Computed values

ZnMg2PbSeTe3 (space group Amm2), using the HgMg2ZnSeTe3 cell parameters by vdW-DF3-opt1 => calculated electronic band gap 0.00 eV
Rb2SeBr4 (space group I4/mmm) by DFT (LDA) => calculated electronic band gap 1.64 eV
Al5N2Sb3 (space group Imm2) by DFT-r2SCAN (remark: doubtful: two programs disagree under PBEsol) => a-axis lattice constant 3.772 Å, lattice parameter b 19.20 Å, unit cell dimension c 5.426 Å, avg. distance from Sb to its 4 NNs 2.638 Å
PbHgSe2 (space group Pmc2_1) by AM05 => atomic volume 33.2 Å³/atom
ZnCdSe2 (space group I-42d) by DFT-HSE06 => calculated electronic band gap 1.83 eV [expt.: ZnCdSe2 (alloy, F-43m): band gap 2.1 eV (experimental value quoted from Adachi's 2009 compilation)]
Ga6PdCa (space group P4/mmm), using the CaPdAl6 cell parameters by DFT-HSE06 => calculated electronic band gap 0.00 eV
MgB2SeS3 (space group Cm) by r2SCAN+D3(BJ)-ATM => harmonic average of the effective mass of holes over crystal directions 0.591 m_0
AuCrHf2C (space group P4/mmm), pressure: 4 GPa by AM05 => D(E) averaged from about 0.2 eV below to about 0.2 eV above EF 0.689 states/eV per atom
GaNiFeMn (space group F-43m), pressure: 5 GPa by MACE-MPA-0 (machine-learned potential) => atomic volume 11.8 Å³/atom
Li6AsP (space group P-3m1), periodic 2/2 multilayer by PET-OMat-S (machine-learned potential) => B0 37 GPa
BAlNAs (space group R3m) by HISS => atomic volume 12.5 Å³/atom
Ga5MoSc2 (space group I4mm) by DFT-HSE06 => calculated electronic band gap 0.00 eV